Calculated properties

Calculations on barium yttrium niobium oxide (Ba2YNbO6) (Pn-3, no. 201) with r²SCAN yield a mean Bader basin volume (Ba) of 23.1 Å³, a mean Bader basin volume (Y) of 11.8 Å³, a mean Bader basin volume (Nb) of 8.7 Å³ and a mean Bader basin volume (O) of 14.1 Å³.
With r²SCAN, we obtain for yttrium iron antimonide (YFe4Sb2) (P42/mnm, no. 136) a site moments (Y) of -0.14 μB and a site moments (Fe) of 2.78 μB.
With r²SCAN, we obtain for strontium calcium platinum germanide (Sr2CaPt4Ge3) (P-4m2, no. 115) a permittivity at 633 nm (ε1) of -4.5 and a permittivity at 633 nm (ε2) of 8.1.
Calculations on the Ti-Ni-Al compound TiNi9Al2 (P4/mmm, no. 123) with r²SCAN yield a field gradient Vzz (Ti) of 0.33 ×10²¹ V/m², a field gradient's asymmetry (Ti) of 0.00, a quadrupole coupling size (Ti) of 1.96 MHz, a highest NQR line (Ti) of 0.420 MHz and a field gradient Vzz (Al) of -0.04 ×10²¹ V/m².
Calculations on Mg4RuIrGe2 (P-6m2) with r²SCAN (remark: metallic, and in good metals electrons carry most of the heat) yield an electronic thermal conductivity by Wiedemann Franz at 300 K of 25 W/(m K), a bulk over shear modulus of 1.84, a longitudinal sound speed of 5.28 km/s, a transverse sound speed of 2.96 km/s, a mean sound speed of 3.30 km/s, a Debye temperature of 379 K and a minimum lattice thermal conductivity of 0.93 W/(m K).
With GW (G₀W₀@r2SCAN), we obtain for indium gallium phosphide (In3GaP4) (P-43m, no. 215) a computed band gap of 1.61 eV. When In0.75Ga0.25P (P63mc) is measured, the band gap is 1.6 eV (nanostructure, 10 K, photoluminescence assigned to band-to-band emission).
With r2SCAN+rVV10, we obtain for NpOCl2 (Immm, no. 71) an electron mass (along b) of 7.5 m_e and an electron mass (along a) of 9.0 m_e.
With r²SCAN, we obtain for the Nb-Rh-Al compound Nb2Rh5Al (Pbam, no. 55) a nearest neighbours (Rh–Al) of 2.55 Å and a nearest neighbours (Nb–Rh) of 2.66 Å.
Calculations on strontium palladium gold silicide (Sr2Pd3AuSi4) (P-4m2, no. 115) with r²SCAN yield an electrons per atom (filled shells, Pd 4d) of 9.3, a band centre from the Fermi level (filled shells, Pd 4d) of -3.62 eV, an electrons per atom (filled shells, Au 5d) of 9.6, a band centre from the Fermi level (filled shells, Au 5d) of -5.48 eV, an electrons per atom (filled shells, Si 3p) of 3.1 and a band centre from the Fermi level (filled shells, Si 3p) of -3.23 eV.
Calculations on the La-Ag-In compound La3AgIn12 (P4/mmm, no. 123) with r²SCAN yield an electrons per atom (filled shells, La 5d) of 2.5, a band centre from the Fermi level (filled shells, La 5d) of -2.08 eV, an electrons per atom (filled shells, La 4f) of 0.1, a band centre from the Fermi level (filled shells, La 4f) of -1.14 eV, an electrons per atom (filled shells, Ag 4d) of 9.8 and a band centre from the Fermi level (filled shells, Ag 4d) of -5.05 eV.
Calculations on Na3Ca(BO3)2 (P-3m1) with r²SCAN yield an energy of formation of -2.34 eV/atom.
Calculations on CsCrSn2Br8 (P-1) with HSE06 yield a sizes of the largest moments within atomic spheres (Cr) of 2.92 μB.
Calculations on Co(CH4N2S)2(SCN)2 (P-1, no. 2) with r2SCAN+rVV10 yield an elastic constant (C44) of 14.8 GPa, an elastic constant (C55) of 15.6 GPa, an elastic constant (C66) of 12.3 GPa, an elastic constant (C14) of -1.2 GPa, an elastic constant (C15) of 0.0 GPa and an elastic constant (C16) of -2.4 GPa.
Calculations on rubidium lead bromide (RbPbBr3) (Pnma, no. 62) with r2SCAN+rVV10 yield a band centre from the valence band top (filled shells, Br 4p) of -1.61 eV.
With r²SCAN, we obtain for Ba4Nb2WO12 (R3m) an electron density of states mass of 1.4 m_e, an effective density of conduction states at 300 K of 3.9e+19 per cm³, a distance to the next conduction band of 0.08 eV, a hole mass of 5.3 m_e, a hole density of states mass of 12 m_e and an effective density of valence states at 300 K of 1e+21 per cm³.
Calculations on nickel copper germanide (Ni3CuGe2) (Imma, no. 74) with r²SCAN yield an electrons per atom (filled shells, Ni 3d) of 8.9, a band centre from the Fermi level (filled shells, Ni 3d) of -2.23 eV, an electrons per atom (filled shells, Cu 3d) of 9.8, a band centre from the Fermi level (filled shells, Cu 3d) of -3.00 eV, an electrons per atom (filled shells, Ge 4s) of 1.5 and a band centre from the Fermi level (filled shells, Ge 4s) of -9.95 eV.
With r²SCAN, we obtain for rhodium platinum germanide (RhPt3Ge4) (Pm, no. 6) a states at Fermi level with spin-orbit coupling of 0.28 per eV per atom.
Calculations on Bi3InS6 (P21/m) with r2SCAN+rVV10 yield an energy above hull of 29 meV/atom, a cohesive energy of 3.38 eV/atom, a density of 6.31 g/cm³ and a formation energy with spin-orbit coupling of -0.422 eV/atom.
With r2SCAN+rVV10, we obtain for La4Sb3N2 (C2/m, no. 12) a field gradient Vzz (N) of -1.41 ×10²¹ V/m², a field gradient's asymmetry (N) of 0.73, a quadrupole coupling size (N) of 0.699 MHz and a highest NQR line (N) of 0.651 MHz.
Calculations on the Y-Co-Al compound Y4Co3Al16 (P4/mmm, no. 123) with r²SCAN yield an absorption of a small sphere in water (400 to 700 nm) of 12 μm²/μm³ and an absorption of a small sphere in water (700 to 1350 nm) of 4.4 μm²/μm³.
Calculations on the Mn-Cu-Au compound Mn2Cu3Au4 (C2/m, no. 12) with r²SCAN yield an elastic constant (C46) of 0.4 GPa.
With r2SCAN+rVV10, we obtain for Y6SbP2Te3 (C2/m) an interband ε2 (3 eV) of 7.2 and an interband ε2 (5 eV) of 9.8.
With HSE06, we obtain for Na2MnSnCl6 (R3) a sizes of the largest moments within atomic spheres (Mn) of 4.49 μB.
With r2SCAN+U+rVV10, we obtain for FrNaFe2Cl8 (C2/m) a Curie Weiss temperature of -6.5 K.